Simulation summary

* Al3GaN4 (aluminum gallium nitride) (Pm): revPBE computed bandgap 3.21 eV; vs expt.: Al0.75Ga0.25N (alloy, wurtzite, P63mc): band gap 5.25 eV (film, 300 K, deep-UV photoluminescence)
* Lu2AgLiS4 (lutetium silver lithium sulfide) (Pm): DFT-PBE computed bandgap 2.09 eV
* TiSnTaS6 (titanium tin tantalum sulfide) (R3), atomically thin sheet, 2 layers: rev-vdW-DF2 computed bandgap 0.00 eV
* MnNiCl4 (manganese nickel chloride), atomically thin sheet: hybrid DFT (HSE06) computed bandgap 3.52 eV
* Mo1 S3 Se3 W2 (Cm), atomically thin sheet, 1 layer: DFT (LDA) computed bandgap 1.74 eV
* Li1 N3 Na2 O6 (Imm2): GW (G0W0@PBE) computed bandgap 6.04 eV
* As2 Ga5 P1 Sb2(11-20) surface (R3m), 8.2 Å film: DFT-PBEsol computed bandgap 0.78 eV
* wurtzite SiGe (P63mc): DFT-PBEsol computed bandgap 0.35 eV; vs expt.: Si0.5Ge0.5 (alloy, amorphous): optical gap 1.43 eV (film, hydrogenated a-Si,Ge:H, about 50 at.% Ge, magnetron sputtered, Tauc plot)